GaAl3P3As (R3m)
functional: PBEsol
polycrystalline transverse sound velocity: 3.796 km s⁻¹
Debye characteristic temperature from elastic data: 456.0 K

CuInSe2 (C2/m)
functional: PET-OMat-S (machine-learned potential)
polycrystalline transverse sound velocity: 1.737 km s⁻¹
Debye characteristic temperature from elastic data: 209.2 K
measured: CuInSe2 (chalcopyrite, I-42d): Debye temperature = 222 K (calorimetric, 0 K value, low-temperature specific heat); CuInSe2 (diamond-like, I-42d): transverse speed of sound = 2.1 km/s (literature experiment)

Cu2CdSnS2Se2 (C2)
functional: PET-MAD-S 1.6 (machine-learned potential)
polycrystalline transverse sound velocity: 2.013 km s⁻¹
Debye characteristic temperature from elastic data: 237.3 K

InAlPAs (P3m1)
functional: optB88-vdW
polycrystalline transverse sound velocity: 2.847 km s⁻¹
Debye characteristic temperature from elastic data: 322.7 K

CuAu3Ag2In4Sn2 (Pmm2)
functional: PET-MAD-S 1.6 (machine-learned potential)
polycrystalline transverse sound velocity: 1.279 km s⁻¹
Debye characteristic temperature from elastic data: 153.2 K

VMo3B4 (P-1)
functional: PET-OMAD-S (machine-learned potential)
polycrystalline transverse sound velocity: 4.530 km s⁻¹
Debye characteristic temperature from elastic data: 698.0 K

Cs6BiSbSe6 (R3m)
functional: PBEsol
polycrystalline transverse sound velocity: 1.063 km s⁻¹
Debye characteristic temperature from elastic data: 103.6 K

CrCoGe (P-62m)
functional: r²SCAN
remark: doubtful: it relaxed to a cell whose proportions differ from the given one's by over 8%
polycrystalline transverse sound velocity: 2.956 km s⁻¹
Debye characteristic temperature from elastic data: 418.1 K

BaCo2Si (P63/mmc)
functional: PBEsol
polycrystalline transverse sound velocity: 2.287 km s⁻¹
Debye characteristic temperature from elastic data: 282.0 K

K2LiBi (Cmcm)
functional: optPBE-vdW
polycrystalline transverse sound velocity: 1.586 km s⁻¹
Debye characteristic temperature from elastic data: 156.7 K

Ag2Al2SeS3 (C2)
functional: PBEsol
polycrystalline transverse sound velocity: 2.141 km s⁻¹
Debye characteristic temperature from elastic data: 258.7 K

GaAsO4 (P21/c), on the lattice of ScAsO4
functional: r²SCAN
polycrystalline transverse sound velocity: 4.290 km s⁻¹
Debye characteristic temperature from elastic data: 646.1 K

Hg2GaAlCl4 (Cm)
functional: r²SCAN
polycrystalline transverse sound velocity: 0.970 km s⁻¹
Debye characteristic temperature from elastic data: 104.9 K

Ag3TeSe4 (C2/m)
functional: PET-OMAD-S (machine-learned potential)
polycrystalline transverse sound velocity: 1.561 km s⁻¹
Debye characteristic temperature from elastic data: 188.2 K

VCu3 (P63/mmc), on the lattice of VPd3
functional: PBEsol
polycrystalline transverse sound velocity: 2.167 km s⁻¹
Debye characteristic temperature from elastic data: 297.5 K

BeHgGe2As4 (P1)
functional: PET-OMAD-S (machine-learned potential)
polycrystalline transverse sound velocity: 2.319 km s⁻¹
Debye characteristic temperature from elastic data: 273.9 K

Li2CdSiS2Te2 (C2)
functional: PBEsol
polycrystalline transverse sound velocity: 1.890 km s⁻¹
Debye characteristic temperature from elastic data: 217.4 K

InPbI3 (Cmcm)
functional: PBEsol
polycrystalline transverse sound velocity: 0.875 km s⁻¹
Debye characteristic temperature from elastic data: 86.79 K

CaPb2Te3 (C2/c)
functional: PET-MAD-S 1.6 (machine-learned potential)
polycrystalline transverse sound velocity: 1.772 km s⁻¹
Debye characteristic temperature from elastic data: 180.9 K

Fe4ZnGaN2 (P-6m2)
functional: PBEsol
remark: doubtful: it relaxed to a cell whose proportions differ from the given one's by over 8%
polycrystalline transverse sound velocity: 3.249 km s⁻¹
Debye characteristic temperature from elastic data: 498.0 K

RuAu7 (I4/mmm)
functional: PBEsol
polycrystalline transverse sound velocity: 0.977 km s⁻¹
Debye characteristic temperature from elastic data: 130.0 K

CaCoAgSi2 (I-4m2), on the lattice of CaCoCuSi2
functional: PBEsol
polycrystalline transverse sound velocity: 3.227 km s⁻¹
Debye characteristic temperature from elastic data: 435.4 K

VNiSi (P63/mmc)
functional: HSE06
polycrystalline transverse sound velocity: 3.498 km s⁻¹
Debye characteristic temperature from elastic data: 515.3 K

RbKNaP (P6_3mc)
functional: PBEsol
polycrystalline transverse sound velocity: 2.070 km s⁻¹
Debye characteristic temperature from elastic data: 216.9 K

Pt4Mn3Fe (I4/mmm), in the unit cell of Ni4Mn3Fe
functional: PBEsol
polycrystalline transverse sound velocity: 3.041 km s⁻¹
Debye characteristic temperature from elastic data: 450.6 K

MnNi5 (P-62m)
functional: r²SCAN
polycrystalline transverse sound velocity: 3.005 km s⁻¹
Debye characteristic temperature from elastic data: 450.6 K

CaCoRuGe2 (C2)
functional: SevenNet-0 (machine-learned potential)
polycrystalline transverse sound velocity: 2.174 km s⁻¹
Debye characteristic temperature from elastic data: 279.9 K

KLaTi2O6 (Fm-3m)
functional: PBEsol
polycrystalline transverse sound velocity: 4.655 km s⁻¹
Debye characteristic temperature from elastic data: 677.2 K

PdHgIn4 (Fd-3m)
functional: PET-MAD-S 1.6 (machine-learned potential)
polycrystalline transverse sound velocity: 1.399 km s⁻¹
Debye characteristic temperature from elastic data: 162.7 K

NbPt (Pmma)
functional: PBEsol
polycrystalline transverse sound velocity: 2.840 km s⁻¹
Debye characteristic temperature from elastic data: 375.6 K

AgCdInSe3 (Cc)
functional: SevenNet-l3i5+D3(BJ) (machine-learned potential)
polycrystalline transverse sound velocity: 1.410 km s⁻¹
Debye characteristic temperature from elastic data: 156.1 K

MnNi4Ge6 (I-42m)
functional: r²SCAN
polycrystalline transverse sound velocity: 2.262 km s⁻¹
Debye characteristic temperature from elastic data: 307.4 K